In in I4/mmm by r²SCAN -> ρ(300 K) 10.5 μΩ·cm [measured: resistivity 8 μΩ cm (polycrystal, 273 K, handbook value)]
Ag1 Al1 Mo2 Ru4 in R3̄m, on the lattice of Mo2Ru4CuAl by GGA-PBEsol -> ρ(300 K) 49.8 μΩ·cm
AlZrZnSn in Pmmm by r²SCAN -> ρ(300 K) 21.7 μΩ·cm
Ag1 Sb2 in P3̄m1 by GGA-PBEsol -> ρ(300 K) 14.2 μΩ·cm
C4 Hf1 Ti3 in Pm3̄m by r²SCAN -> ρ(300 K) 16.6 μΩ·cm
Cu2 Ga4 Sc1 in R3̄m, on the lattice of ScIr2Ga4 by GGA-PBEsol -> ρ(300 K) 22.9 μΩ·cm
Cu6MgAl in P-6m2, on the lattice of Cu6ZnAl by r²SCAN -> ρ(300 K) 4.7 μΩ·cm
Cu3 Ni1 Y4 in P4/mmm by r²SCAN -> ρ(300 K) 22.5 μΩ·cm
As1 C1 Zr2 in P6₃/mmc, on the lattice of Ti2CAs by GGA-PBEsol -> ρ(300 K) 17.3 μΩ·cm
Mg1 O1 Y3 in Pm3̄m by r²SCAN -> ρ(300 K) 29.2 μΩ·cm
B1 Cu6 Mg2 in Fm3̄m by r²SCAN -> ρ(300 K) 26.6 μΩ·cm
Ga1 P1 Ru2 in P4/mmm, on the lattice of Ru2AlP by GGA-PBEsol -> ρ(300 K) 5.6 μΩ·cm
C1 Mg1 Ti1 Zr2 in P4/mmm by GGA-PBEsol -> ρ(300 K) 34.9 μΩ·cm
Nb1 Ta1 W2 in Pm by GGA-PBEsol -> ρ(300 K) 6.1 μΩ·cm
N6 Nb5 V1 in R32 by GGA-PBEsol (remark: doubtful) -> ρ(300 K) 32.3 μΩ·cm
Mo2IrRh in I4/mmm by r²SCAN -> ρ(300 K) 7.3 μΩ·cm